* CaRuO3 [Pnma], +0.8% uniaxial strain along [100]: PBEsol mean atomic volume 11.1 A^3/atom [experiment: unstrained CaRuO3 (Pnma): volume 11.29 Å³/atom (diffraction)]
* trigonal CdTe3Zn2 [#156]: r2SCAN mean atomic volume 30.7 A^3/atom